First-principles data

monoclinic ScOF by GW (G0W0@r2SCAN) → computed E_g 7.45 eV
FeCH3PO3·H2O (P21, monoclinic) by r2SCAN+rVV10 → computed E_g 1.37 eV
Ac2Ag2In (Cmmm, orthorhombic) by DFT (r2SCAN) → computed E_g 0.00 eV
YOF (P21/c, monoclinic) by hybrid DFT (HSE06) → computed E_g 6.66 eV; vs measured: YOF (R-3m): band gap = 7.2 eV (powder)
MgW4O12 (P1, triclinic) by hybrid DFT (HSE06) (remark: The relaxation evened out unequal bonds, which can close an insulator's gap, so this zero is probably false) → computed E_g 0.00 eV
ErFe6Ga6 (Immm, orthorhombic) by DFT (r2SCAN) (remark: 4f levels left out) → computed E_g 0.00 eV
Ba2TeS (P4/mmm) by r2SCAN+rVV10 → computed E_g 2.06 eV
C30H32N6O2 (P-1, triclinic) by hybrid DFT (HSE06) → computed E_g 3.83 eV
Al2AmS4 (Cccm) by hybrid DFT (HSE06) → computed E_g 2.27 eV
C16H30Al2N2O2 (P-1) by hybrid DFT (HSE06) → computed E_g 3.61 eV
LiMnInCl6 (P42nm, tetragonal) by hybrid DFT (HSE06) → computed E_g 4.01 eV
KLiIn2O4 (Cmcm, orthorhombic) by hybrid DFT (HSE06) → computed E_g 2.58 eV
SrScPd2Al4 (Amm2, orthorhombic) by DFT (r2SCAN) → computed E_g 0.00 eV
KBaPdH3 (P63/mmc, hexagonal) by DFT (r2SCAN) → computed E_g 1.75 eV
NaCl-type CuCl by hybrid DFT (HSE06) → computed E_g 2.33 eV; vs measured: CuCl (γ, F-43m): band gap = 3.39 eV
Mg5NiAg6 (Immm) by DFT (r2SCAN) → computed E_g 0.00 eV
Cu3Se2S (Cmcm, orthorhombic) by hybrid DFT (HSE06) → computed E_g 0.00 eV
C8H10N4O4S (P-1) by r2SCAN+rVV10 → computed E_g 1.56 eV
La4NiAl3O12 (I4/mmm, tetragonal) by r2SCAN+U → computed E_g 0.73 eV
Li6Gd2UN6 (P-31m, trigonal) by hybrid DFT (HSE06) → computed E_g 2.42 eV
K3Ac2PuSe6 (C2/m, monoclinic) by hybrid DFT (HSE06) → computed E_g 2.66 eV
Ba3InGaSn2 (Imm2, orthorhombic) by hybrid DFT (HSE06) → computed E_g 0.00 eV
KTaN2 (I-42d, tetragonal) by hybrid DFT (HSE06) → computed E_g 3.68 eV; vs measured: KTaN2 (Pbca): band gap = 2.5 eV (powder, diffuse reflectance)
TlCo2SbCl8 (C2/m, monoclinic) by hybrid DFT (HSE06) → computed E_g 3.61 eV